First-principles data

compound, space group, case, theory, remark, V/N [Å³/atom], experimental value
24R-carborundum, "R3m, no. 160", (0001) plane strained biaxially by -2.4%, MACE-MPA-0 (machine-learned potential), -, 10.1, "unstrained SiC (24-layer polytype, R3m): volume 10.37 Å³/atom (diffraction)"
Al₄C₂Ge, "R3m, no. 160", 3 GPa, PBE, -, 14.2, -
trigonal trimagnesium diarsenide, -, -, PBE+D3(BJ), -, 20.6, Mg3As2 (Pn-3m): volume 22.70 Å³/atom (diffraction)
cubic perovskite BaCrO₃, -, -, PET-OMat-S (machine-learned potential), not the ground state, 12.6, -
stannite copper zinc tin sulfide, -, [001] axis strained uniaxially by -3%, MACE-MPA-0 (machine-learned potential), -, 20.3, "unstrained Cu2ZnSnS4 (I-4): volume 20.02 Å³/atom (293 K, diffraction)"
ordered In₀.₅Ga₀.₅N, "P3m1, no. 156", -, r2SCAN+rVV10, -, 13.4, -
ordered ZnSe₀.₅Te₀.₅, "R3m, no. 160", (0001) plane strained biaxially by +1.2%, Stillinger-Weber (force field), -, 25.9, -
Fe₂Ni, "P-3m1, no. 164", (10-10) plane strained biaxially by +1.5%, MEAM (force field), -, 11.8, -
ordered Ga₀.₁₂₅Al₀.₈₇₅N, "Pm, no. 6", -, PBEsol, -, 10.6, -
Al3AsSb2, I-4m2, -, PBE+D3, -, 27.5, -
Li₆MgCl₈, "Fm-3m, no. 225", -, r2SCAN, -, 18.0, -
InGa₇P₅As₃, "Cm, no. 8", -, GFN1-xTB (tight binding), -, 23.2, -